Computed values

CrMnS2 (P4/mmm) / LDA / density of states within about 0.2 eV of the Fermi level 0.780 states/eV per atom / mean Fermi velocity 5.027 10⁵ m/s / spin polarisation near the Fermi level -5.82 % / largest spin moment on one atom 3.182 μB
rhombohedral Pb4SSe3 (#166) / GGA-PBEsol / theoretical smallest direct gap 0.176 eV
rhombohedral Mg2GeSiO6 (#146), (0001) biaxial strain, ε∥ = +2%, ε⊥ = 0 / PBE+D3(BJ) / theoretical band gap 4.1 eV
trigonal HfSSe (#156), uniaxial strain ∥ [11-20]: +2% / PET-OMAD-S+D3(BJ) (machine-learned potential) (remark: without LO-TO splitting) / top optical phonon 303 cm-1
TlFeO3 (R-3c) / GGA-PBEsol / density of states within about 0.2 eV of the Fermi level 0.480 states/eV per atom / spin polarisation near the Fermi level -47.39 % / largest spin moment on one atom 2.846 μB
monoclinic NbTe2 (C2/m), +0.8% biaxial strain in the (001) plane / r2SCAN+D3(BJ) / density of states within about 0.2 eV of the Fermi level 0.395 states/eV per atom / energy relative to the unstrained cell 0.842 meV/atom / mean in-plane stress, positive in tension 0.757 GPa
RbCoTa2O7 (Pmma) / PBE+U / lattice constant a 5.667 Å / lattice constant b 11.46 Å / lattice constant c 5.524 Å
monoclinic Sn2C3Si3 (#6) / r²SCAN / mean distance from the C site to its 4 nearest neighbours 1.988 Å
monoclinic Zn2SrN2 (#10) / GGA-PBEsol / volume 15 Å³/atom
cubic perovskite SrNbO3 (Pm-3m) / optB88-vdW / theoretical band gap 0.0 eV
trigonal AlInPSb (#156), (11-20) biaxial strain, ε = -2% / rev-vdW-DF2 / theoretical band gap 0.0 eV
monoclinic Sn4GeS3Te2 (#8), uniaxial strain ∥ [010]: +1.5% / GGA-PBEsol / energy relative to the unstrained cell 1.074 meV/atom / uniaxial stress, positive in tension 0.903 GPa
orthorhombic NiPtCoFe (#47) / GGA-PBEsol / density of states within about 0.2 eV of the Fermi level 0.713 states/eV per atom / mean Fermi velocity 3.405 10⁵ m/s / spin polarisation near the Fermi level -41.27 % / largest spin moment on one atom 2.844 μB
Ta3NbC4 (Cmmm) / LDA / density of states within about 0.4 eV of the Fermi level 0.321 states/eV per atom
rhombohedral HfSiC2 (#160) / PET-OMat-S (machine-learned potential) / volume 13 Å³/atom
monoclinic Sn6Cu5Pt (#12), (001) biaxial strain, ε = +3% / MACE-MPA-0 (machine-learned potential) / volume 20 Å³/atom
tetragonal SnZrPb2O6 (#123) / MACE-MPA-0 (machine-learned potential) (remark: without LO-TO splitting) / top optical phonon 710 cm-1
tetragonal VFeSr2O6 (#123) / r²SCAN (remark: doubtful: it includes the strain energy of another functional's geometry) / energy of formation -2.7 eV/atom
monoclinic PtTiS4 (#12) / HSE06 / theoretical band gap 1.1 eV
tetragonal Ge3Si (#115), uniaxial strain ∥ [001]: +2%, transverse dimensions constant / GGA-PBE (remark: doubtful: the gap is so narrow that the bands may be crossed or inverted) / theoretical band gap 0.0 eV
orthorhombic ZrTiO4 (zirconium titanate) (#47), uniaxial strain ∥ [001]: -1% / GGA-PBE / volume 12 Å³/atom
rhombohedral Sn2CuAgNi4 (#166) / MACE-MPA-0 (machine-learned potential) / energy of formation -0.1 eV/atom
trigonal Pt2SnS3Se3 (#156), uniaxial strain ∥ [11-20]: -0.75% / r2SCAN+D3(BJ) / volume 21 Å³/atom
hexagonal ZnPbSSe (#187) / rev-vdW-DF2 / volume 31 Å³/atom
rhombohedral ZnMgSi2O6 (#146) / GGA-PBE / mean electron mass 0.39 m_e
tetragonal Cu2LiSbI6 (#83) / PBE+D3(BJ) / volume 35 Å³/atom
monoclinic Pd3CoGeSi3 (#6) / PET-OMat-S (machine-learned potential) / volume 15 Å³/atom
HgZn4S5 (I-4m2) / Stillinger-Weber (force field) / shear modulus (Hill average) 20.71 GPa / Young's modulus (Hill average) 56.88 GPa / elastic constant C11 104.0 GPa / elastic constant C12 55.28 GPa / elastic constant C13 62.92 GPa / elastic constant C33 102.2 GPa
Cs5RbBr6 (P2/m) / PW91 / volume 40 Å³/atom
CuTe2Cl, sheet / HSE06 / electron affinity 4.0 eV
CuTlSe2 (I-42d), -0.75% biaxial strain in the (110) plane / LDA / volume 24 Å³/atom; vs observed: unstrained CuTlSe2 (I-42d): volume 24.81 Å³/atom (diffraction)
tetragonal Al2GaInN4 (#115) / r²SCAN / elastic Debye temperature 638.2 K